First-principles data

Compound, Space group, Case, Functional, Remark, Result, observed
Pd7Zn, Fm-3m, -, PBEsol+SOC, -, density of states within about 0.2 eV of the Fermi level 1.529 states/eV per atom, -
Al2GaTi, "I4/mmm, No. 139", -, PET-OMat-S (machine-learned potential), without LO-TO splitting, highest zone-center phonon frequency 335 cm⁻¹, -
gold, "R-3m, No. 166", -, LDA, -, density of states within about 0.2 eV of the Fermi level 0.301 states/eV per atom; mean Fermi velocity 12.55 10⁵ m/s, -
Ni2CuSr2, "Immm, No. 71", -, PBEsol, -, volume 20.1 Å³ per atom, -
silver(III) oxide, "Fdd2, No. 43", -3% biaxial strain in the (100) plane, HSE06, -, volume 12.2 Å³ per atom, unstrained Ag2O3 (Fdd2): volume = 12.36 Å³/atom (diffraction)
GaAl2InBAs5, "Cm, No. 8", -, LDA, -, volume 21.1 Å³ per atom, -
Bi2Te2O7, C2/m, -2% uniaxial strain along [100], TASK, -, calculated band gap 3.54 eV, -
Sn3ScLu2O6, "C2/m, No. 12", -, r2SCAN, without LO-TO splitting, highest zone-center phonon frequency 577 cm⁻¹, -
Ag8TeSe3, P1, -, PBEsol, -, shear modulus (Hill average) 14.58 GPa; Young's modulus (Hill average) 40.83 GPa; highest zone-centre vibration of the computed cell 186.1 cm⁻¹; energy of mixing from Ag2Te and Ag2Se in the P212121 structure 4.226 meV/atom; Poisson's ratio (Hill average) 0.400; longitudinal speed of sound in a polycrystal 3.202 km/s, -
RuNb5, "P4/mmm, No. 123", -, PBEsol, -, "resistivity times mean free path, ρλ (in the basal plane) 6.770 10⁻¹⁶ Ω m²; resistivity times mean free path, ρλ (along c) 12.50 10⁻¹⁶ Ω m²; Poisson's ratio (Hill average) 0.375; longitudinal speed of sound in a polycrystal 5.510 km/s; transverse speed of sound in a polycrystal 2.467 km/s; elastic Debye temperature 323.6 K", -
CaAl2La, Fm-3m, -, PBEsol, -, lowest optical phonon at the zone centre (negative if imaginary) 161.7 cm⁻¹; electrons' mean free path at 300 K 3.235 nm, -
BaN6, P21/m, -, PBEsol, -, volume 15.8 Å³ per atom, -
YLuO3, "P2/m, No. 10", -, SevenNet-l3i5 (machine-learned potential), -, volume 13.3 Å³ per atom, -
HfTeH2, Pmn21, -, MACE-MPA-0 (machine-learned potential), without LO-TO splitting, highest zone-center phonon frequency 1167 cm⁻¹, -
cubic aluminum phosphide, -, -2.4% biaxial strain in the (111) plane, GFN1-xTB (tight binding), -, volume 20.8 Å³ per atom, -
Ge6STe5, C2/m, -, HSE06, doubtful: it includes the strain energy of another functional's geometry, formation energy -0.02 eV per atom, -
NiCo3Te8, "R-3, No. 148", -, OFR2, -, density of states within about 0.4 eV of the Fermi level 0.690 states/eV per atom, -
SrLiP, "P-6m2, No. 187", -, HSE06, -, volume 22.3 Å³ per atom, -
IrCoSb2Te2, "P2_1, No. 4", -, PBEsol, -, calculated band gap 0.34 eV, -
CoIr5, "P4/mmm, No. 123", -, optB88-vdW, -, calculated band gap 0.00 eV, -
SnMg3SrN4, "Cm, No. 8", +0.75% biaxial strain in the (001) plane, evGW@r2SCAN, -, calculated band gap 2.55 eV, -
Ga2MoVTa2, "P-4m2, No. 115", on the lattice of Hf2VMoGa2, PBEsol, -, density of states within about 0.2 eV of the Fermi level 0.431 states/eV per atom, -
hexagonal tungsten carbide, -, -, TM, -, density of states within about 0.2 eV of the Fermi level 0.137 states/eV per atom, -
Ag2Cs2SeTe, "P-6m2, No. 187", on the lattice of Rb2Ag2SeTe, WC, doubtful: the gap is so narrow that the bands may be crossed or inverted, calculated band gap 0.11 eV, -
Al2PtCu, "Pmmm, No. 47", on the lattice of IrPtAl2, LDA, -, density of states within about 0.2 eV of the Fermi level 0.323 states/eV per atom; mean Fermi velocity 7.470 10⁵ m/s, -
CsTlO2, R-3m, -, LDA, -, bulk modulus 90 GPa, -
gallium antimonide, -, +6.75% shear strain between [110] and [001], MACE-MPA-0 (machine-learned potential), -, energy relative to the unstrained cell 15.13 meV/atom; shear stress 2.387 GPa, -
Cr3VMo2Nb2C4, "I4mm, No. 107", -, rVV10, -, calculated band gap 0.00 eV, -
FeCrB2, "Amm2, No. 38", -, PBEsol, -, net magnetic moment 0.51 μB per atom, -
Ru4NbSc, "F-43m, No. 216", -, r2SCAN, -, volume 15.7 Å³ per atom, -
Ga3Cu3SiSe8, "P-4, No. 81", -, r2SCAN+SOC, -, volume 22.4 Å³ per atom, -
Si4Ge3C, "P-43m, No. 215", -, r2SCAN, -, volume 18.0 Å³ per atom, -